crystal, space group, case, theory, remark, result, experimental value
LaMn₂Li₃, P6/mmm, uniaxial [11̄00] strain of -2.4%, PW91, -, net spin moment 0.00 μB per atom, -
Ge₃Sn₃Si₂, Cm, pressurized to 4.5 GPa, PBE, -, atomic volume 26.8 Å3/atom, -
Ni₂Al₅, I4/mmm, uniaxial [110] strain of -1.2%, EAM (force field), -, E_strained − E_unstrained 0.622 meV/atom; σ_uniaxial (tensile > 0) -1.227 GPa, -
GeSi₃, R3m, -, PBE, -, formation energy 0.02 eV/atom, -
AlB₄P₅, Cm, -, PBE, doubtful, harmonic mean of the directional hole effective masses 0.352 m_0, -
Cd₂STe, P3m1, +1% equibiaxial strain in (0001), B3LYP, -, calculated energy gap 1.14 eV, -
MgCd₂Zn₂S₅, R3m, pressurized to 4 GPa, PBE, -, atomic volume 21.7 Å3/atom, -
ScAlN₂, P3m1, uniaxial [112̄0] strain of -2.4%, HSEsol, -, "calculated direct gap E_g,dir 4.418 eV", -
Pd, Fm-3m, -, PET-OMat-S (machine-learned potential), -, incompressibility 159 GPa, bulk modulus = 180 GPa (fcc)
rock-salt ScS, Fm3̄m, +1.5% equibiaxial strain in (110), PET-OMAD-S (machine-learned potential), -, frequency of the lowest Γ-point optical mode (negative values denote imaginary frequencies) 303.9 cm^-1, -
klockmannite CuSe, P6₃/mmc, initial symmetry P63/mmc, PBEsol+D3(BJ), -, density of states N(E) averaged over approximately E_F ± 0.4 eV 0.334 states/eV per atom, -
LiLaCdSb₂, Pmmm, -, PET-OMat-S (machine-learned potential), -, formation energy -0.58 eV/atom, -
MgZnO₂, Pm, "(001) plane strained biaxially by -2.25%, remaining dimensions unchanged", LDA, -, electron band mass 0.27 m_0, -
InFeNP, Pmm2, -3% biaxial strain in the (001) plane, PBEsol, -, average in-plane stress (σ_xx + σ_yy)/2 (tensile > 0) -6.894 GPa, -
chalcopyrite CuGaS₂, I4̄2d, -, PET-MAD-S 1.6 (machine-learned potential), -, atomic volume 18.6 Å3/atom, volume = 18.72 Å³/atom (diffraction)
CsAgO, I4/mmm, initial symmetry I4̄m2, PBEsol, -, relative energy vs. the I4/mmm polymorph 0.00 meV/atom, -
Pb₂ZrTiO₆, I4mm, -, PBEsol, -, atomic volume 13.3 Å3/atom, -
Y₂Al₃N₅, Immm, keeping the Y₂Sc₃N₅ lattice, PET-MAD-S 1.6 (machine-learned potential), without LO-TO splitting, highest Γ-point phonon frequency 660 cm^-1, -
WMoS4, -, "sheet, +2% biaxial strain in its plane", HSE06@PBE, -, conduction band minimum below the vacuum level 4.07 eV, -
bcc Cs, -, -, PET-MAD-S 1.6 (machine-learned potential), -, Hill-averaged shear modulus G_H 1.18 GPa; aggregate Young's modulus Y (VRH) 2.90 GPa; C11 4.62 GPa; C12 0.37 GPa; C44 0.78 GPa; Hill-averaged Poisson ratio 0.229, "shear modulus = 0.67 GPa (bcc, 298 K, annealed), Young's modulus = 1.75 GPa (bcc), C11 = 2.47 GPa (bcc), C12 = 2.06 GPa (cubic, single crystal, 78 K), C44 = 1.48 GPa (bcc, single crystal, 78 K), Poisson's ratio = 0.295"
Sr₂ScMnO₅F, Pmmm, -, PBEsol, not the ground state, Debye temperature (elastic) 606.3 K, -
RuWC₂, P3m1, -, PBEsol, -, atomic volume 12.1 Å3/atom, -
Cs₂HfF₆, P3̄m1, -, HSE06, -, calculated energy gap 9.69 eV, -
SnTiO₂Te, Pmm2, -, PBEsol, -, calculated energy gap 0.00 eV, -
Ag₂CuIn, P3m1, pressurized to 2.5 GPa, PBEsol, -, atomic volume 16.5 Å3/atom, -
SiSn, Cm, -, PBE, -, atomic volume 27.8 Å3/atom, -
MgCdSe₂, I4̄2d, -, PBEsol+D3, -, atomic volume 26.2 Å3/atom, -
Zn5S3Se2, R3m, at 1 GPa, PBEsol, -, atomic volume 20.2 Å3/atom, -
RuCo2NiSi8, R3m, at 7.5 GPa, PBEsol, -, density of states N(E) averaged over approximately E_F ± 0.4 eV 0.298 states/eV per atom, -
Ta3VO10, Pm, +2% biaxial strain in the (001) plane, PBE, -, atomic volume 14.1 Å3/atom, -
KNaO₈I₂, R3̄m, -, SevenNet-l3i5+D3(BJ) (machine-learned potential), -, atomic volume 16.9 Å3/atom, -
KBaHfNbO₆, F4̄3m, -, MACE-MPA-0 (machine-learned potential), -, incompressibility 162 GPa, -